[PBEsol] B3 AlP, -3% equibiaxial strain in (111): volume per atom = 20 Å3/atom
[N12] AgCuS (space group Cmcm): volume per atom = 18 Å3/atom [observed: volume 18.00 Å³/atom (diffraction)]
[r²SCAN] In2O3 (space group Pnnm, #58): volume per atom = 18 Å3/atom [observed: In2O3 (R-3c): volume 12.61 Å³/atom (diffraction)]
[HSE06+D3(BJ)] Se4O9 (space group R-3, #148), -3% equibiaxial strain in (0001): volume per atom = 12 Å3/atom
[PBEsol] B2NP (space group P3m1, #156), under an applied pressure of 8 GPa: volume per atom = 8 Å3/atom
[PET-OMAD-S (machine-learned potential)] Cu3In2GaTe6 (space group Cm, #8): volume per atom = 29 Å3/atom
[PBEsol] Hf4NbWAl6 (space group C2/m): volume per atom = 17 Å3/atom
[PBEsol] Mg4SiGeO8 (space group P3m1, #156): volume per atom = 11 Å3/atom
[GFN1-xTB (tight binding)] Pb5Se3Te2 (space group Immm, #71), under an applied pressure of 1 GPa: volume per atom = 27 Å3/atom
[MS0] Zn4SSe3 (space group P-43m, #215): volume per atom = 22 Å3/atom
[B3LYP] Li2GeSe3 (space group Imm2): volume per atom = 25 Å3/atom
[LDA] Ti2VSi3 (space group Amm2, #38): volume per atom = 13 Å3/atom